Calculated properties

Crystal & Space group & System & measured & Theory & Remark & Top optical phonon [cm-1] \\
\hline
AlInSc$_{2}$N$_{4}$ & #8 & pressure: 10 GPa & - & PBE & without LO-TO splitting & 667 \\
Cu2GaAlO4 & P-3m1 & - & - & MACE-MPA-0 (machine-learned potential) & without LO-TO splitting & 724 \\
NbCs$_{3}$O$_{8}$ & #121 & - & highest zone-centre phonon = 835 cm⁻¹ (powder, room-temperature Raman) & vdW-DF-cx & without LO-TO splitting & 881 \\
Sn$_{2}$PbBaO$_{6}$ & #123 & - & - & LDA & without LO-TO splitting & 743 \\
ZnB2I8 & P-3m1 & - & - & SevenNet-l3i5+D3(BJ) (machine-learned potential) & without LO-TO splitting & 617 \\
ordered ZnS$_{0.5}$Se$_{0.5}$ & #115 & uniaxial strain ε = -1.5% along [100] & - & Stillinger-Weber (force field) & without LO-TO splitting & 443 \\
Zn$_{3}$CdMgSe$_{5}$ & #160 & - & - & PET-OMat-S (machine-learned potential) & without LO-TO splitting & 306 \\
Zn$_{2}$HgCdS$_{4}$ & #156 & - & - & PBEsol & without LO-TO splitting & 333 \\
LiCH$_{3}$O$_{3}$ & #33 & biaxial ε$_{∥}$ = -1%, (001) plane & - & PBE+D3(BJ) & without LO-TO splitting & 3391 \\
rock-salt CdTe & Fm-3m & - & CdTe (F-43m): highest zone-centre phonon = 141 cm⁻¹ (Raman scattering) & PBEsol & without LO-TO splitting & 90 \\
Sn$_{2}$CaSrO$_{6}$ & #123 & - & - & rigid-ion Morse (force field) & without LO-TO splitting & 783 \\
Al$_{2}$GaScN$_{4}$ & #6 & - & - & r²SCAN & without LO-TO splitting & 734 \\
zinc blende cobalt mononitride & - & - & - & PET-OMAD-S (machine-learned potential) & without LO-TO splitting & 622 \\
MnInSr$_{2}$O$_{5}$F & #47 & - & - & PBEsol & not the ground state; without LO-TO splitting & 841 \\
VHfO$_{4}$ & #115 & - & - & PBE & without LO-TO splitting & 683 \\
low cristobalite (silica) & - & uniaxial strain ε = -0.5% along [001] & unstrained SiO2 (P41212): highest zone-centre phonon = 1196 cm⁻¹ (powder, infrared spectroscopy) & PBE & without LO-TO splitting & 1171 \\
In3Al2BN6 & P31m & +1% uniaxial strain along [0001] & - & PBE & without LO-TO splitting & 867 \\
ordered Ti$_{0.5}$Hf$_{0.5}$O$_{2}$ & #65 & same cell size and shape as SnHfO$_{4}$ & - & PBEsol & without LO-TO splitting & 707 \\
InN (indium nitride) & - & biaxial ε$_{∥}$ = +0.5%, (11$\bar{2}$0) plane & InN (F-43m): highest zone-centre phonon = 457 cm⁻¹ (film, Raman scattering) & PW91 & without LO-TO splitting & 522 \\
ZnCd3Te4 & P-43m & - & - & MACE-MPA-0 (machine-learned potential) & without LO-TO splitting & 147 \\
PdIrGe & #129 & - & - & PET-OMAD-S (machine-learned potential) & without LO-TO splitting & 286 \\
Al$_{2}$NiCo & #123 & pressure: 4 GPa & - & LDA & without LO-TO splitting & 410 \\
Ge5Si & P3m1 & +2% biaxial strain in the (0001) plane, other dimensions held & - & Tersoff (force field) & without LO-TO splitting & 410 \\
SnBiSbTe4 & - & sheet & - & PET-MAD-S 1.6 (machine-learned potential) & without LO-TO splitting & 169 \\
AlInPSb & #115 & same cell size and shape as InAlAsSb & - & PBEsol & without LO-TO splitting & 350 \\
AgK$_{5}$S$_{3}$ & #189 & - & - & PBEsol & without LO-TO splitting & 259 \\
VLiO$_{2}$ & #166 & uniaxial strain ε = -2% along [0001] & - & PET-OMAD-S (machine-learned potential) & without LO-TO splitting & 615 \\
Mo$_{3}$HfN$_{4}$ & #164 & - & - & PET-OMAD-S (machine-learned potential) & without LO-TO splitting & 599 \\
Sc3InN4 & P4/mmm & +1% uniaxial strain along [100] & - & PET-MAD-S 1.6 (machine-learned potential) & without LO-TO splitting & 630 \\
ScPb2NbO6 & Amm2 & - & - & SevenNet-l3i5 (machine-learned potential) & without LO-TO splitting & 690 \\
ordered Ge$_{0.75}$Si$_{0.25}$ & #156 & (0001)-plane biaxial strain: +1.5%, cell clamped out of plane & - & r²SCAN & without LO-TO splitting & 397 \\
Co$_{7}$Fe & #69 & - & - & MACE-MPA-0 (machine-learned potential) & without LO-TO splitting & 221 \\